First-principles data

hexagonal Ge3Si3N8 (P-6), -1% uniaxial strain along [11-20] / PET-MAD-S 1.6+D3(BJ) (machine-learned potential) / V/N 11.2 A^3/atom
tetragonal Ti3Ta2Al11 (P4mm), +1.2% uniaxial strain along [100] / EAM (force field) / V/N 16.9 A^3/atom
monoclinic InGaO3 (C2/m) / SevenNet-l3i5 (machine-learned potential) / V/N 12.0 A^3/atom; vs experiment: InGaO3 (P63/mmc): volume 11.42 Å³/atom (diffraction)
orthorhombic CaMnSnO4 (Imma) / rigid-ion Morse (force field) / V/N 13.9 A^3/atom